Simulation summary

| Formula | Space group | Case | lab value | Theory | Bulk modulus [GPa] |
|---|---|---|---|---|---|
| L12 triiron aluminide | - | - | Fe3Al (Fm-3m): bulk modulus 144 GPa (single crystal, single-crystal elastic constants) | MACE-MPA-0 (machine-learned potential) | 166 |
| InPd<sub>2</sub>Zn | P4/mmm, No. 123 | - | - | r2SCAN meta-GGA | 145 |
| CoCuNi4Al8 | P2/m | - | - | MACE-MPA-0 (machine-learned potential) | 141 |
| RuPt4NiSi4 | Amm2 | - | - | r2SCAN meta-GGA | 206 |
| tetragonal TlInSe2 | I4/mcm | - | - | r2SCAN meta-GGA | 28 |
| AlIn<sub>4</sub>P<sub>3</sub>Sb<sub>2</sub> | I-4m2, No. 119 | - | - | MACE-MPA-0 (machine-learned potential) | 58 |
| Rb<sub>3</sub>SiTe<sub>3</sub> | C2/m, No. 12 | constrained to the K<sub>3</sub>SiTe<sub>3</sub> lattice | - | r2SCAN meta-GGA | 23 |
| RuCu<sub>8</sub> | I4/mmm, No. 139 | - | - | HSE06 hybrid DFT | 144 |
| La2RhNiB2N2 | P-4m2 | - | - | HSE06 hybrid DFT | 170 |
| Cs4TlAs3 | Pmm2 | - | - | PET-MAD-S 1.6 (machine-learned potential) | 17 |
| CdSbS<sub>2</sub>Cl | C2/m, No. 12 | - | - | r2SCAN meta-GGA | 33 |
| SnGeSSe | P2/m, No. 10 | - | - | MACE-MPA-0 (machine-learned potential) | 58 |